First-principles data

With HSEsol, we obtain for Nb2VPt (P42/mmc) (spins alternating (100) planes) (remark: doubtful) a V/N of 15.8 Å³ per atom.
With rev-vdW-DF2, we obtain for SnClI (Pnma) (-0.5% uniaxial deformation along [010]) a strain energy E<sub>s</sub> of 0.065 meV/atom and a σ (uniaxial, tension positive) of -0.124 GPa.
With r2SCAN+D3(BJ), we obtain for MoW<sub>2</sub>VSe<sub>8</sub> (Imm2) a formation enthalpy of -0.68 eV/atom.
With r2SCAN meta-GGA, we obtain for NaMnSb2 (P4/nmm) an electronic DOS in a window of about ±0.2 eV centered on the Fermi energy of 0.509 states/eV per atom and a maximum local spin moment of 4.147 Bohr magnetons.
Calculations on NiPtCo<sub>2</sub> (P4/mmm) (-2.4% biaxial strain parallel to (001)) with r2SCAN+rVV10 yield a net spin moment of 1.23 Bohr magnetons per atom.
With DFT-LDA, we obtain for Co6AgRu2Al6 (Fmmm) a net spin moment of 0.47 Bohr magnetons per atom.
Calculations on HoNaO<sub>2</sub> (R-3m) with r2SCAN meta-GGA yield a maximum local spin moment of 3.934 Bohr magnetons.
Calculations on Zr2Sn (I4/mcm) with PET-OMat-S (machine-learned potential) yield a V/N of 23.0 Å³ per atom.
Calculations on Sn<sub>3</sub>TiO<sub>8</sub> (Immm) (+2% biaxial strain parallel to (001)) with DFT (PBEsol) (remark: doubtful: two programs disagree under PBEsol) yield a strain energy E<sub>s</sub> of 14.02 meV/atom.
With DFT-LDA, we obtain for KAsN2 (Fd-3m) a V/N of 16.4 Å³ per atom.
Calculations on Mo<sub>2</sub>Ba<sub>2</sub>NO<sub>5</sub> (P4/mmm) with MS-PBEl yield an electronic DOS in a window of about ±0.2 eV centered on the Fermi energy of 0.258 states/eV per atom.
With DFT (PBEsol), we obtain for FeBaSbO<sub>6</sub> (P312) a photon energy at which the absorption coefficient reaches 10 μm⁻¹ of 1.506 eV, a reflectivity R(λ = 589 nm) of 25.73 %, a n(589 nm) of 2.568, an optical constant k at λ = 589 nm of 1.049, a n(193 nm) of 1.222 and an optical constant k at λ = 193 nm of 0.727.
Calculations on Pd<sub>15</sub>Nb<sub>2</sub>HfSi<sub>3</sub> (Cmmm) (-0.8% uniaxial deformation along [010]) with HSE06 hybrid DFT yield a computed E<sub>g</sub> of 0.00 eV.
Calculations on In<sub>2</sub>Mn (P4/mmm) with optPBE-vdW yield a bulk modulus of 58 GPa.
Calculations on SnCdSSe (P2/m) (-0.8% biaxial strain in the (001) plane) with r2SCAN meta-GGA yield a photon energy at which the absorption coefficient reaches 10 μm⁻¹ of 1.490 eV, a reflectivity R(λ = 589 nm) of 47.74 %, a n(589 nm) of 4.019, a n(193 nm) of 1.143 and an optical constant k at λ = 193 nm of 1.855.
As measured, PbZrO3 (Amm2) has a volume of 14.36 Å³/atom (diffraction). Calculations on lead(II) zirconate (PbZrO<sub>3</sub>) (Amm2) with r2SCAN meta-GGA yield a V/N of 14.7 Å³ per atom.
Experimentally, unstrained CsBr (Pm-3m) has a band gap of 7.3 eV. Calculations on CsCl-type caesium bromide (-2.4% (110) biaxial strain, out-of-plane dimension fixed) with DD-r2SCANH yield a computed E<sub>g</sub> of 7.24 eV.
With r2SCAN meta-GGA, we obtain for Pd6AuCu2Sn3 (Pmmm) an electronic DOS in a window of about ±0.4 eV centered on the Fermi energy of 0.426 states/eV per atom.
Calculations on Co<sub>4</sub>HfSc<sub>3</sub> (Pmmm) (-0.75% biaxial strain parallel to (001)) with BEEF-vdW yield an electronic DOS in a window of about ±0.2 eV centered on the Fermi energy of 0.430 states/eV per atom, a spin polarisation of the electronic states near the Fermi level of 46.65 % and a maximum local spin moment of 0.607 Bohr magnetons.
With SCAN, we obtain for InZr<sub>2</sub>Hf (P4/mmm) a V/N of 21.6 Å³ per atom.
Calculations on Ga<sub>3</sub>InN<sub>4</sub> (R3m) (in the InAl<sub>3</sub>N<sub>4</sub> lattice) with r2SCAN meta-GGA yield a C<sub>33</sub> of 445.4 GPa, a C<sub>44</sub> of 68.28 GPa, a Poisson's ratio (Voigt–Reuss–Hill average) of 0.334, a polycrystalline longitudinal sound velocity of 7.168 km/s, a S-wave velocity of the polycrystalline material of 3.578 km/s and an elastic Debye temperature θ<sub>D</sub> of 527.4 K.
Calculations on Ag1 Al1 Mo8 Nb4 Ti2 (C2/m) (-1.6% uniaxial deformation along [100]) with DFT (PBEsol) yield an electronic DOS in a window of about ±0.4 eV centered on the Fermi energy of 0.969 states/eV per atom, a strain energy E<sub>s</sub> of 3.077 meV/atom and a σ (uniaxial, tension positive) of -3.736 GPa.
With HSE06 hybrid DFT, we obtain for Pd<sub>2</sub>Mo (Cmcm) an electronic DOS in a window of about ±0.2 eV centered on the Fermi energy of 0.363 states/eV per atom.
Calculations on Mn3Co2IrSi6 (C2/m) with HSE06 hybrid DFT yield an electronic DOS in a window of about ±0.4 eV centered on the Fermi energy of 0.139 states/eV per atom, a Voigt–Reuss–Hill shear modulus of 85.39 GPa, a Young's modulus (Voigt–Reuss–Hill average) of 231.0 GPa, a Poisson's ratio (Voigt–Reuss–Hill average) of 0.352, a polycrystalline longitudinal sound velocity of 6.725 km/s and a S-wave velocity of the polycrystalline material of 3.211 km/s.